{"formula": "rocksalt caesium fluoride", "xc": "GGA-PBEsol", "aggregate shear modulus [GPa]": 10.7, "isotropic modulus of elasticity E [GPa]": 28.1, "isotropic Poisson's ratio": 0.317, "elastic constant C11 [GPa]": 48.5, "elastic constant C12 [GPa]": 14.1, "elastic constant C13 [GPa]": 14.1, "observed": "shear modulus 9.61 GPa (NaCl structure, polycrystal, 298 K, Voigt-Reuss-Hill average of single-crystal constants, from single-crystal elastic constants), Young's modulus 25.41 GPa (NaCl structure, polycrystal, 298 K, Voigt-Reuss-Hill average of single-crystal constants, from single-crystal elastic constants), Poisson's ratio 0.318 (Voigt-Reuss-Hill average of Haussühl's measured elastic constants), C11 44.06 GPa (NaCl structure), C12 13.8 GPa (NaCl structure, single crystal, 298 K, adiabatic, ultrasonic)"}
{"formula": "Ca₂Fe₂O₅ (dicalcium ferrite)", "sg": "Pnma", "xc": "r²SCAN", "aggregate shear modulus [GPa]": 59.0, "isotropic modulus of elasticity E [GPa]": 155, "isotropic Poisson's ratio": 0.313, "elastic constant C11 [GPa]": 213, "elastic constant C12 [GPa]": 95.4, "elastic constant C13 [GPa]": 96.8}
{"formula": "Rh", "sg": "Fm-3m", "xc": "rev-vdW-DF2", "aggregate shear modulus [GPa]": 160, "isotropic modulus of elasticity E [GPa]": 402, "isotropic Poisson's ratio": 0.256, "elastic constant C11 [GPa]": 434, "elastic constant C12 [GPa]": 194, "elastic constant C13 [GPa]": 194, "observed": "shear modulus 148.9 GPa (polycrystal, 293 K), Young's modulus 370 GPa, Poisson's ratio 0.26 (fcc), C11 412.6 GPa (single crystal, 300 K), C12 194 GPa (fcc, 300 K)"}
{"formula": "Ca₃Al₂Si₃O₁₂ garnet", "xc": "rev-vdW-DF2", "aggregate shear modulus [GPa]": 102, "isotropic modulus of elasticity E [GPa]": 253, "isotropic Poisson's ratio": 0.239, "elastic constant C11 [GPa]": 306, "elastic constant C12 [GPa]": 88.4, "elastic constant C13 [GPa]": 88.4, "observed": "shear modulus 108.9 GPa (cubic garnet, single crystal, Brillouin spectroscopy), Poisson's ratio 0.24 (grossular), C11 322 GPa (295 K, Brillouin scattering), C12 91.2 GPa (grossular, garnet, single crystal, 298 K, 99 mol% grossular)"}
{"formula": "monoclinic gallia", "xc": "HSEsol", "aggregate shear modulus [GPa]": 82.7, "isotropic modulus of elasticity E [GPa]": 217, "isotropic Poisson's ratio": 0.311, "elastic constant C11 [GPa]": 255, "elastic constant C12 [GPa]": 132, "elastic constant C13 [GPa]": 146, "observed": "shear modulus 88 GPa (β, single crystal), Young's modulus 261 GPa (β, single crystal, thin suspended crystal, nanomechanical resonator), Poisson's ratio 0.31 (single crystal, resonant ultrasound spectroscopy)"}
{"formula": "ReB₄ (rhenium tetraboride)", "sg": "P6₃/mmc", "xc": "revPBE", "aggregate shear modulus [GPa]": 218, "isotropic modulus of elasticity E [GPa]": 528, "isotropic Poisson's ratio": 0.209, "elastic constant C11 [GPa]": 554, "elastic constant C12 [GPa]": 120, "elastic constant C13 [GPa]": 118}
{"formula": "CsCl-type thallous bromide", "xc": "LDA", "aggregate shear modulus [GPa]": 13.1, "isotropic modulus of elasticity E [GPa]": 34.8, "isotropic Poisson's ratio": 0.327, "elastic constant C11 [GPa]": 50.4, "elastic constant C12 [GPa]": 25.2, "elastic constant C13 [GPa]": 25.2, "observed": "shear modulus 8.7 GPa, Young's modulus 24 GPa, Poisson's ratio 0.33, C11 37.6 GPa (cubic, single crystal, 298 K), C12 14.58 GPa (cubic, single crystal, 298 K)"}
{"formula": "rhombohedral lanthanum aluminum oxide", "xc": "HSE", "aggregate shear modulus [GPa]": 107, "isotropic modulus of elasticity E [GPa]": 272, "isotropic Poisson's ratio": 0.274, "elastic constant C11 [GPa]": 350, "elastic constant C12 [GPa]": 143, "elastic constant C13 [GPa]": 104, "observed": "C11 337 GPa (Brillouin scattering and ultrasound), C12 151 GPa (Brillouin scattering and ultrasound), C13 93 GPa (Brillouin scattering and ultrasound)"}
{"formula": "CsMnBr₃ (cesium manganese tribromide)", "sg": "P6₃/mmc", "xc": "LAK", "aggregate shear modulus [GPa]": 6.75, "isotropic modulus of elasticity E [GPa]": 18.1, "isotropic Poisson's ratio": 0.340, "elastic constant C11 [GPa]": 34.0, "elastic constant C12 [GPa]": 13.2, "elastic constant C13 [GPa]": 7.9}
{"formula": "alpha-MoSi2", "sg": "I4/mmm", "xc": "revPBE+D3", "aggregate shear modulus [GPa]": 208, "isotropic modulus of elasticity E [GPa]": 482, "isotropic Poisson's ratio": 0.158, "elastic constant C11 [GPa]": 439, "elastic constant C12 [GPa]": 133, "elastic constant C13 [GPa]": 101, "observed": "shear modulus 164.8 GPa (tetragonal, about 95% dense, 5.991 g/cc), Young's modulus 400 GPa (298 K), Poisson's ratio 0.17 (298 K, approximate value), C11 417 GPa, C12 115 GPa (C11b, single crystal, 0 K values), C13 83.8 GPa"}
{"formula": "cubic BZO", "xc": "rev-vdW-DF2", "aggregate shear modulus [GPa]": 97.3, "isotropic modulus of elasticity E [GPa]": 242, "isotropic Poisson's ratio": 0.244, "elastic constant C11 [GPa]": 312, "elastic constant C12 [GPa]": 80.2, "elastic constant C13 [GPa]": 80.2, "observed": "shear modulus 103 GPa (cubic perovskite), Young's modulus 243 GPa, Poisson's ratio 0.31"}
{"formula": "Ti2SnC MAX phase", "sg": "P63/mmc", "xc": "r2SCAN+rVV10", "aggregate shear modulus [GPa]": 103, "isotropic modulus of elasticity E [GPa]": 252, "isotropic Poisson's ratio": 0.221, "elastic constant C11 [GPa]": 287, "elastic constant C12 [GPa]": 88.1, "elastic constant C13 [GPa]": 79.4, "observed": "shear modulus 83.9 GPa, Young's modulus 207.4 GPa, Poisson's ratio 0.24"}
{"formula": "B1 silver(I) bromide", "xc": "AM05", "aggregate shear modulus [GPa]": 9.70, "isotropic modulus of elasticity E [GPa]": 27.2, "isotropic Poisson's ratio": 0.402, "elastic constant C11 [GPa]": 66.0, "elastic constant C12 [GPa]": 36.6, "elastic constant C13 [GPa]": 36.6, "observed": "shear modulus 8.7 GPa (treated as isotropic solid), Young's modulus 25.3 GPa, Poisson's ratio 0.399, C11 56.1 GPa (NaCl type, single crystal, 300 K, adiabatic), C12 33 GPa (rock-salt, single crystal, 300 K)"}
{"formula": "alpha-caesium chloride", "sg": "Pm3̄m", "xc": "r2SCAN+rVV10", "aggregate shear modulus [GPa]": 12.9, "isotropic modulus of elasticity E [GPa]": 32.2, "isotropic Poisson's ratio": 0.247, "elastic constant C11 [GPa]": 40.5, "elastic constant C12 [GPa]": 11.6, "elastic constant C13 [GPa]": 11.6, "observed": "shear modulus 10.1 GPa (298 K, Hill average of single-crystal elastic constants, ultrasonic), Young's modulus 25 GPa (cubic, 293 K, polycrystal average from single-crystal data), Poisson's ratio 0.27, C11 36.4 GPa (cesium chloride), C12 8.82 GPa (CsCl type, single crystal, 298 K, adiabatic)"}
{"formula": "PrAlO₃ (praseodymium orthoaluminate)", "sg": "R3̄c", "xc": "r2SCAN+rVV10", "aggregate shear modulus [GPa]": 125, "isotropic modulus of elasticity E [GPa]": 312, "isotropic Poisson's ratio": 0.253, "elastic constant C11 [GPa]": 375, "elastic constant C12 [GPa]": 144, "elastic constant C13 [GPa]": 104}
{"formula": "GaN (gallium(III) nitride)", "xc": "optB86b-vdW", "aggregate shear modulus [GPa]": 105, "isotropic modulus of elasticity E [GPa]": 263, "isotropic Poisson's ratio": 0.256, "elastic constant C11 [GPa]": 333, "elastic constant C12 [GPa]": 121, "elastic constant C13 [GPa]": 85.5, "observed": "shear modulus 123 GPa (isotropic average of measured elastic constants), Young's modulus 294 GPa, Poisson's ratio 0.23 (wurtzite), C11 390 GPa (wurtzite), C12 141 GPa (wurtzite, 300 K), C13 103.7 GPa (wurtzite, 0 K, antenna-transmission acoustic resonance)"}